At the GGA-PBEsol level, platinum diantimonide (Fm-3m, #225) shows a volume of 23.4 Å³/atom. In the lab, PtSb2 (Pa-3) shows a volume of 22.28 Å³/atom (diffraction).